Simulation summary

## GaAlO3 (gallium aluminum oxide) (#155), +2.4% [0001] uniaxial strain
PBE results
unit cell dimension a: 4.918 Å
cell length c: 13.69 Å
calculated density: 5.028 g/cm3
mean nearest-neighbor separation: 1.920 Å
shortest center-to-vertex distance in the Al coordination polyhedron: 1.894 Å
maximum first-shell bond length around aluminum: 2.013 Å

## Pt3TeSe5 (#157)
rev-vdW-DF2 results
unit cell dimension a: 6.644 Å
cell length c: 5.039 Å
calculated density: 9.548 g/cm3
mean nearest-neighbor separation: 2.562 Å
shortest center-to-vertex distance in the Se coordination polyhedron: 2.545 Å
maximum first-shell bond length around selenium: 2.565 Å

## Zr-V-W-Re compound Zr4V4W3Re (#12), +2% [100] uniaxial strain
PBE results
unit cell dimension a: 9.367 Å
cell parameter along the b axis: 5.268 Å
cell length c: 9.093 Å
calculated density: 10.29 g/cm3
mean nearest-neighbor separation: 2.772 Å
shortest center-to-vertex distance in the Re coordination polyhedron: 2.612 Å

## CoNbS4, sheet
PBE results
unit cell dimension a: 3.365 Å
cell parameter along the b axis: 5.382 Å
mean nearest-neighbor separation: 2.330 Å
height difference Δz between the highest and lowest atoms: 3.063 Å
shortest center-to-vertex distance in the S coordination polyhedron: 2.304 Å
maximum first-shell bond length around sulfur: 2.462 Å

## FeB-type TiSi (Pnma), +1.2% biaxial strain in the (100) plane
PBE results
unit cell dimension a: 6.472 Å
cell parameter along the b axis: 3.694 Å
cell length c: 5.071 Å
calculated density: 4.161 g/cm3
mean nearest-neighbor separation: 2.511 Å
shortest center-to-vertex distance in the Si coordination polyhedron: 2.429 Å
measured: TiSi (Pnma): a = 6.55, b = 3.64, c = 4.99 Å (published cell of synthetic TiSi, on the paper's own axes); unstrained TiSi (FeB type, Pnma): density = 4.34 g/cm³

## Ta2WMoP4 (tantalum tungsten molybdenum phosphide) (#25)
r2SCAN results
unit cell dimension a: 3.274 Å
cell parameter along the b axis: 6.502 Å
cell length c: 5.674 Å
calculated density: 10.53 g/cm3
mean nearest-neighbor separation: 2.478 Å
shortest center-to-vertex distance in the Mo coordination polyhedron: 2.465 Å

## FeSi-type OsSi (#198), -2% (111) biaxial strain
PBEsol results
unit cell dimension a: 4.700 Å
calculated density: 13.98 g/cm3
mean nearest-neighbor separation: 2.375 Å
shortest center-to-vertex distance in the Os coordination polyhedron: 2.365 Å
maximum first-shell bond length around osmium: 2.437 Å
strain along the (111) plane normal: 1.264 %
measured: unstrained OsSi (FeSi type, P213): density = 13.71 g/cm³; unstrained OsSi (P213): a = 4.727 Å (experimental value quoted from Göransson et al.)

## Cd2Sn4S3Se3 (#10)
PBEsol results
unit cell dimension a: 7.081 Å
cell parameter along the b axis: 4.091 Å
cell length c: 9.866 Å
calculated density: 6.001 g/cm3
mean nearest-neighbor separation: 2.831 Å
conventional unit cell angle β: 90.04 deg

## WTiO4 (tungsten titanium oxide) (#65), -2% (010) biaxial strain
PBE results
unit cell dimension a: 6.551 Å
cell parameter along the b axis: 6.982 Å
cell length c: 2.818 Å
calculated density: 7.620 g/cm3
mean nearest-neighbor separation: 1.968 Å
shortest center-to-vertex distance in the W coordination polyhedron: 1.938 Å

## LiMn4O8 (lithium manganese oxide) (#166), +1% [0001] uniaxial strain
PBEsol results
unit cell dimension a: 5.635 Å
cell length c: 15.18 Å
calculated density: 4.233 g/cm3
mean nearest-neighbor separation: 1.924 Å
shortest center-to-vertex distance in the O coordination polyhedron: 1.892 Å
maximum first-shell bond length around oxygen: 1.926 Å

## Ba2ZrTiO6 (barium zirconium titanium oxide) (#38)
PBEsol results
unit cell dimension a: 8.087 Å
cell parameter along the b axis: 5.850 Å
cell length c: 5.886 Å
calculated density: 6.079 g/cm3
mean nearest-neighbor separation: 2.126 Å

## Nb3MoS8 (niobium molybdenum sulfide) (#160)
PBE+D3(BJ) results
unit cell dimension a: 6.535 Å
cell length c: 17.56 Å
calculated density: 4.840 g/cm3
mean nearest-neighbor separation: 2.432 Å